We ran PBE on orthorhombic LiNaH4O2Cl2 in Cmcm, #63 and found that its shear modulus (VRH average) is 11.50 GPa, its VRH Young's modulus is 29.17 GPa, its ω_max(Γ) of the simulation cell is 3396 cm^-1, its Poisson's ratio (Voigt–Reuss–Hill average) is 0.268, its polycrystalline longitudinal sound velocity is 4.582 km s⁻¹ and its polycrystalline transverse sound velocity is 2.579 km s⁻¹. When monoclinic TaTiO4 in P2_1/c, #14 is calculated with r2SCAN (remark: doubtful: it includes the strain energy of another functional's geometry), the E_f is -3.13 eV atom⁻¹. We ran PBEsol on CdSnO3 in C2/m (remark: doubtful) and found that its orientationally averaged electronic relative permittivity εr,∞ is 5.125. When the (11-20) facet of trigonal AlGaIn2N4 in P3m1, #156 (8.4 Å film) is calculated with LDA (remark: doubtful: it includes the strain energy of another functional's geometry), the specific surface energy is 1.59 J/m^2. We ran PBE on the (11-20) facet of hexagonal NbTaN2 in P-6m2, #187 (8.9 Å film) and found that its WF is 3.97 eV. When monoclinic GeCSi10 in Cm, #8 is calculated with GFN1-xTB (tight binding), the D(E) averaged from about 0.4 eV below to about 0.4 eV above EF is 0.122 states/eV per atom and the mixing energy relative to GeSi5 and CSi5 in the C2/m structure is -21.65 meV per atom. When the (001) surface of CoNiSi2 in P21 (8.9 Å film) is calculated with PBE, the average nearest-neighbour interatomic distance is 2.313 angstrom, the geometric slab thickness excluding atomic radii is 7.438 angstrom and the closest atom–atom distance is 2.289 angstrom. When the (11-20) facet of trigonal HgSrBaAs2 in P3m1, #156 (9.2 Å film) is calculated with PBE, the VBM depth below vacuum is 3.83 eV. We ran PBEsol on zirconium at the titanium position in orthorhombic Mo2Ti in Fmmm, #69 (8.33% Zr) and found that its a is 3.134 angstrom, its length of lattice vector b is 4.521 angstrom, its length of lattice vector c is 13.16 angstrom, its average distance from the dopant site to its 8 nearest neighbors is 2.769 angstrom and its relative change in mean atomic volume is 0.908 %. We ran r2SCAN+D3(BJ)-ATM+SOC on the (010) facet of orthorhombic TiHfSi2 in Pmc2_1, #26 (10.3 Å film) (remark: doubtful: it includes the strain energy of another functional's geometry) and found that its specific surface energy is 2.77 J/m^2. We ran PBEsol on the (100) facet of orthorhombic Sn2AuSb2 in Aea2, #41 (6.6 Å film) and found that its average nearest-neighbour interatomic distance is 2.736 angstrom, its geometric slab thickness excluding atomic radii is 5.357 angstrom and its closest atom–atom distance is 2.702 angstrom. When the (010) facet of orthorhombic AlNi2As in Pmc2_1, #26 (11.4 Å film) is calculated with optB88-vdW, the D(E) averaged from about 0.2 eV below to about 0.2 eV above EF is 0.508 states/eV per atom. When the (10-10) facet of hexagonal cadmium telluride (8.1 Å film) is calculated with PBE, the CBM depth below vacuum is 3.95 eV. In the lab, CdTe (F-43m) shows an electron affinity of 4.2 eV. We ran r2SCAN on tetragonal cesium lead iodide dibromide in P4/mmm, #123 and found that its mean atomic volume is 45.0 Å3/atom. When a neutral As vacancy (site 1 of 2) in Ga5P2As3 in Cm (30-atom cell) is calculated with PBEsol (remark: doubtful: it relaxed to a cell whose proportions differ from the given one's by over 8%), the cell spin magnetic moment is 0.657 Bohr magnetons and the highest spin moment of any atom is 0.098 Bohr magnetons. When cubic Nb3ZrN4 in Pm-3m, #221 is calculated with PBEsol, the D(E) averaged from about 0.4 eV below to about 0.4 eV above EF is 0.480 states/eV per atom. We ran EAM (force field) on orthorhombic NiPdCo2 in Pmmm, #47 and found that its lowest zone-center optical phonon frequency (negative if imaginary) is 114.9 cm^-1. When PtCu3 in Pm-3m is calculated with r2SCAN, the incompressibility is 190 GPa. When rhombohedral Al4NiIr2Ru in R-3m, #166 is calculated with PBEsol, the E_f is -0.82 eV atom⁻¹. We ran HSE06@PBE on the (100) surface of AlPO4 in I-4 (10.1 Å film) and found that its CBM depth below vacuum is 3.98 eV. When orthorhombic IrTaSi in Pnma, #62 is calculated with optB88-vdW, the D(E) averaged from about 0.4 eV below to about 0.4 eV above EF is 0.310 states/eV per atom. We ran PBEsol on a neutral vacant nitrogen site (site 3 of 4) in orthorhombic Nb5Hf3N8 in Pmm2, #25 (32-atom cell) and found that its average outward movement of the atoms coordinating the defect site is 0.009 angstrom and its maximum host-atom displacement Δr_max is 0.030 angstrom. We ran AM05 on the (001) facet of monoclinic Sn2Ni3Au2 in C2/m, #12 (10.0 Å film) (remark: doubtful: it includes the strain energy of another functional's geometry) and found that its specific surface energy is 1.32 J/m^2. We ran r2SCAN on the (10-10) facet of β-ditantalum nitride (9.1 Å film) and found that its D(E) averaged from about 0.2 eV below to about 0.2 eV above EF is 0.622 states/eV per atom. We ran LDA on the (10-10) surface of MoP in P63/mmc (5.5 Å film) and found that its average nearest-neighbour interatomic distance is 2.384 angstrom, its geometric slab thickness excluding atomic radii is 4.649 angstrom and its closest atom–atom distance is 2.360 angstrom. We ran PBE on a neutral aluminum antisite on the indium site (site 2 of 2) in rhombohedral GaAlIn2O6 in R3, #146 (40-atom cell) and found that its average outward movement of the atoms coordinating the defect site is -0.172 angstrom and its maximum host-atom displacement Δr_max is 0.233 angstrom. We ran PET-OMat-S (machine-learned potential) on ZrSi2-type hafnium disilicide and found that its mean atomic volume is 16.4 Å3/atom. As measured, it has a volume of 16.23 Å³/atom (diffraction). We ran PBEsol on CrMoO6 in Pmc21 and found that its E_f is -1.78 eV atom⁻¹. When a neutral vacant silicon site (site 3 of 4) in tetragonal CGeSi14 in P-4m2, #115 (32-atom cell, from the pure elements) is calculated with PBEsol, the energy of formation is 2.80 eV. We ran PBEsol on the (100) facet of orthorhombic KC in Immm, #71 (11.7 Å film) and found that its CBM depth below vacuum is 0.87 eV. When orthorhombic Ti3ZrHfN5 in Imm2, #44 is calculated with PBEsol, the density ρ is 7.786 g cm⁻³, the average nearest-neighbour interatomic distance is 2.150 angstrom, the a is 3.074 angstrom, the length of lattice vector b is 4.357 angstrom, the length of lattice vector c is 15.39 angstrom and the average distance from Zr to its 6 nearest neighbors is 2.208 angstrom. When indium at the magnesium position (next to 3 Ge and 9 Mg) in rhombohedral Mg5Ge in R32, #155 (1 in 20) is calculated with PBE, the a is 5.453 angstrom, the length of lattice vector c is 15.13 angstrom, the average distance from the dopant site to its 12 nearest neighbors is 3.170 angstrom and the relative change in mean atomic volume is 0.878 %.